Computed values

Crystal & Symmetry & System & Functional & Remark & Ionization energy [eV] & expt. \\
\hline
antimonselite (diantimony triselenide) & - & (100) slab & r2SCAN+rVV10 & - & 5.32 & ionisation energy 5.13 eV (orthorhombic, Pbnm setting, (100) face, XPS valence band edge and secondary electron cut-off) \\
(100) SrCaSn surface & Pnma & - & DFT (r2SCAN) & - & 2.38 & - \\
(10-10)-oriented hexagonal SnAgLa3S7 surface & P6_3 & - & DFT (r2SCAN) & - & 5.82 & - \\
(100) Cu$_2$CdGeTe$_2$S$_2$ surface & C2 & - & r2SCAN+rVV10 & - & 4.92 & - \\
(111) CaHo$_2$Te$_2$Se$_2$ surface & P2/m & - & r2SCAN+rVV10 & 4f levels left out & 5.38 & - \\
(001) Ba$_2$HfO$_4$ surface & I4/mmm & - & r2SCAN+rVV10 & - & 3.89 & - \\
(010) ZnInGeAs$_3$ surface & Cm & - & DFT (r2SCAN) & - & 5.09 & - \\
(10$\bar{2}$) G-lanthanum pyrosilicate surface & P2$_1$/c & - & DFT (r2SCAN) & - & 5.16 & - \\
(100) Ca$_2$Zr$_3$O$_8$ surface & C2/m & - & DFT (r2SCAN) & - & 4.63 & - \\
(110) RbCuO surface & I4/mmm & - & DFT (r2SCAN) & - & 2.46 & - \\
BaTi$_2$O$_5$ (BT2) & Pnma & (100) slab & DFT (r2SCAN) & - & 4.94 & - \\
(100) β-gallium sesquioxide surface & C2/m & - & DFT (r2SCAN) & - & 7.31 & - \\
ZnAl$_2$S$_4$ (zinc aluminum sulfide) & I$\bar{4}$ & (110) slab & r2SCAN+rVV10 & - & 6.80 & - \\
(0001) InSiS$_3$ surface & P$\bar{3}$1m & - & DFT (r2SCAN) & - & 6.56 & - \\
moissanite-6H (carborundum) & - & (11$\bar{2}$0) slab & DFT (r2SCAN) & - & 5.59 & SiC (phase not stated): ionisation energy 6.5 eV (approximate value) \\
K2Nb3Br9 & C2/m & (001) surface & r2SCAN+rVV10 & - & 4.91 & - \\